First-principles data

| formula | space group | method | atomic volume [Å³ per atom] | experimental value |
|---|---|---|---|---|
| YCuGa | Imm2 | r2SCAN | 19 | - |
| CeYW2N6 | Cm | r2SCAN | 12 | - |
| tetragonal Li2CaHfF8 | I-4 | HSE06 | 11 | volume = 11.43 Å³/atom (diffraction) |
| hexagonal CaWN2 | P6_3/mmc | r2SCAN | 11 | - |